First-principles data

We ran PBE0@PBE on a nanosheet of BiSbSeTe2 and found that its calculated largest gap near E_F is 1.673 eV and its calculated energy of the lowest unoccupied state relative to the highest occupied state is 1.673 eV.
When Mg-site Bi (Bi_Mg) in wurtzite MgTe (on 1 of 18 sublattice sites) is calculated with MS2, the calculated largest gap near E_F is 1.103 eV and the calculated energy of the lowest unoccupied state relative to the highest occupied state is 0.550 eV. Experiment gives undoped MgTe (β, wurtzite, P63mc) a band gap of 3.49 eV (direct).
When a neutral Te vacancy (V_Te) in ordered GaTe0.5Se0.5 (P-6m2) (32-atom supercell) is calculated with HSE06@PBE, the calculated largest gap near E_F is 0.587 eV and the calculated energy of the lowest unoccupied state relative to the highest occupied state is 0.587 eV. Experimentally, GaTe0.5Se0.5 (alloy, monoclinic, C2/m) has a band gap of 1.8 eV (nanostructure, photoluminescence).
When Ge-site Ga (Ga_Ge) in AgLiBaGeSe4 (I-4) (on 1 of 4 sublattice sites) is calculated with PBEsol, the calculated largest gap near E_F is 0.668 eV and the calculated energy of the lowest unoccupied state relative to the highest occupied state is 0.000 eV.
When La-site Ba (Ba_La) in ordered LaGa0.5Al0.5O3 (R-3) (on 1 of 6 sublattice sites) is calculated with r²SCAN, the calculated largest gap near E_F is 4.821 eV and the calculated energy of the lowest unoccupied state relative to the highest occupied state is 0.000 eV.
When a neutral O vacancy (V_O) (site 1 of 6) in Zn5MgO6 (P3m1) (36-atom supercell) is calculated with HSE06@PBE, the calculated largest gap near E_F is 1.550 eV and the calculated energy of the lowest unoccupied state relative to the highest occupied state is 1.550 eV.
We ran HSE06 on Na substituting for Pb in PbF2 (Fm-3m) (1 in 8) and found that its calculated largest gap near E_F is 5.686 eV and its calculated energy of the lowest unoccupied state relative to the highest occupied state is 0.000 eV. Experimentally, undoped PbF2 (cubic, Fm-3m) has a band gap of 5.0 eV.
When a neutral N antisite on the P site (N_P) in B2NP (P3m1) (36-atom supercell) is calculated with PBEsol, the calculated largest gap near E_F is 0.571 eV and the calculated energy of the lowest unoccupied state relative to the highest occupied state is 0.571 eV.
When ordered In0.375Ga0.25Al0.375N (P3m1) is calculated with HSE06@PBE, the calculated largest gap near E_F is 1.437 eV and the calculated energy of the lowest unoccupied state relative to the highest occupied state is 1.437 eV.
We ran PBEsol on Ta-site Mo (Mo_Ta) in TaAgO3 (R-3c) (on 1 of 8 sublattice sites) and found that its calculated largest gap near E_F is 1.118 eV and its calculated energy of the lowest unoccupied state relative to the highest occupied state is 0.000 eV.
When a neutral N vacancy (V_N) (next to 1 Hf and 3 Zr) in ordered Hf0.5Zr0.5NI (R3m) (24-atom supercell) is calculated with PBE+D3(BJ) (remark: doubtful: the moment doesn't fit the electron count, so bands are partly filled on this k-mesh), the calculated largest gap near E_F is 0.728 eV and the calculated energy of the lowest unoccupied state relative to the highest occupied state is 0.000 eV.
When a neutral Se vacancy (V_Se) (site 2 of 3) in ordered ZnS0.5Se0.5 (P3m1) (36-atom supercell) is calculated with LDA, the calculated largest gap near E_F is 1.276 eV and the calculated energy of the lowest unoccupied state relative to the highest occupied state is 1.276 eV.
We ran PBE+D3 on Se substituting for I in Ba2OI2 (Ibam) (25% Se) and found that its calculated largest gap near E_F is 2.685 eV and its calculated energy of the lowest unoccupied state relative to the highest occupied state is 0.180 eV.
We ran HSE06@PBE on O-site N (N_O) (site 3 of 4) in Sn3HfO8 (P2/m) (with 12.5% nitrogen) and found that its calculated largest gap near E_F is 2.154 eV, its calculated energy of the lowest unoccupied state relative to the highest occupied state is 2.154 eV, its net μ_spin per cell is 1 μB and its largest local spin magnetic moment μ_spin is 0.310 μB.
When zircon-type ZrSiO4 is calculated with HSE06@PBE, the calculated largest gap near E_F is 6.870 eV and the calculated energy of the lowest unoccupied state relative to the highest occupied state is 6.870 eV. In experiments on it, the band gap is 6.5 eV (body-centred tetragonal, approximate experimental value).
We ran PBE on ZnCd2Se2Te (P3m1) and found that its calculated largest gap near E_F is 0.483 eV and its calculated energy of the lowest unoccupied state relative to the highest occupied state is 0.483 eV.
We ran HSE06@PBE on a neutral Cl vacancy (V_Cl) in Sr2NCl (R-3m) (biaxial ε_∥ = +1% on (0001), 28 atoms/cell) and found that its calculated largest gap near E_F is 0.994 eV, its calculated energy of the lowest unoccupied state relative to the highest occupied state is 0.909 eV, its net μ_spin per cell is 1 μB and its largest local spin magnetic moment μ_spin is 0.013 μB.
When a neutral Te vacancy (V_Te) (3-fold site) in GeSb2Se2Te2 (R3m) (28-atom supercell) is calculated with PBE0@PBE, the calculated largest gap near E_F is 0.918 eV and the calculated energy of the lowest unoccupied state relative to the highest occupied state is 0.918 eV.
When alpha-HGaO2 (Pnma) is calculated with LAK, the calculated largest gap near E_F is 4.585 eV and the calculated energy of the lowest unoccupied state relative to the highest occupied state is 4.585 eV. In experiments on HGaO2 (α, orthorhombic, Pnma), the optical gap is 5.27 eV (direct allowed, sol-gel film on quartz annealed at 300 C, UV-VIS absorption).
When Ti-site Ta (Ta_Ti) in anatase (TiO2) (on 1 of 10 sublattice sites) is calculated with PBEsol, the calculated largest gap near E_F is 2.243 eV and the calculated energy of the lowest unoccupied state relative to the highest occupied state is 0.000 eV. When undoped TiO2 (anatase, I41/amd) is measured, the band gap is 3.2 eV (bulk).
When CdB2ZrO6 (R-3) is calculated with PBE, the calculated largest gap near E_F is 3.771 eV and the calculated energy of the lowest unoccupied state relative to the highest occupied state is 3.771 eV.
We ran HSE06@PBE on ReO3-type AlF3 and found that its calculated largest gap near E_F is 9.994 eV and its calculated energy of the lowest unoccupied state relative to the highest occupied state is 9.994 eV. When AlF3 (R-3c) is measured, the band gap is 11.0 eV (approximate value).
When Zn substituting for Ga (site 1 of 2) in Ga3AlP4 (P-4m2) (8.33% Zn) is calculated with LDA, the calculated largest gap near E_F is 1.354 eV and the calculated energy of the lowest unoccupied state relative to the highest occupied state is 0.000 eV.
We ran PBE0 on a neutral Li interstitial in SnGe3Si8 (P3m1) (36-atom cell) and found that its calculated largest gap near E_F is 0.742 eV and its calculated energy of the lowest unoccupied state relative to the highest occupied state is 0.000 eV.
We ran HSEsol on Zn2MgO3 (R3) and found that its calculated largest gap near E_F is 3.160 eV and its calculated energy of the lowest unoccupied state relative to the highest occupied state is 3.160 eV. When Zn2MgO3 (alloy, P63mc) is measured, the band gap is 3.99 eV (film, optical transmission).
When PbSi5C6 (Cm) is calculated with HSE06@PBE, the calculated largest gap near E_F is 1.464 eV and the calculated energy of the lowest unoccupied state relative to the highest occupied state is 1.464 eV.
We ran PBEsol on Zn2MgTe3 (P3m1) and found that its calculated largest gap near E_F is 1.325 eV and its calculated energy of the lowest unoccupied state relative to the highest occupied state is 1.325 eV.
We ran PBE0 on ordered ZrS0.5Se0.75Te0.75 (P3m1) and found that its calculated largest gap near E_F is 1.040 eV and its calculated energy of the lowest unoccupied state relative to the highest occupied state is 1.040 eV.
When K2Sb4S7 (C2/c) is calculated with HSE06@PBE, the calculated largest gap near E_F is 2.196 eV and the calculated energy of the lowest unoccupied state relative to the highest occupied state is 2.196 eV.
We ran PBEsol on Br-site Te (Te_Br) in B2 CsBr (on 1 of 16 sublattice sites) and found that its calculated largest gap near E_F is 3.265 eV and its calculated energy of the lowest unoccupied state relative to the highest occupied state is 0.000 eV. As measured, undoped CsBr (Pm-3m) has a band gap of 7.3 eV.
When a neutral O vacancy (V_O) (site 4 of 5) in NbLi4KO5 (P-1) (44-atom supercell) is calculated with HSE06 (remark: doubtful), the calculated largest gap near E_F is 2.740 eV.
When a neutral Ag antisite on the Sb site (Ag_Sb) in pyrargyrite (Ag3SbS3) (28-atom supercell) is calculated with PBEsol+D3(BJ), the calculated largest gap near E_F is 0.807 eV and the calculated energy of the lowest unoccupied state relative to the highest occupied state is 0.000 eV. Experiment gives undoped Ag3SbS3 (R3c) a band gap of 1.91 eV (single crystal, 300 K, optical absorption edge).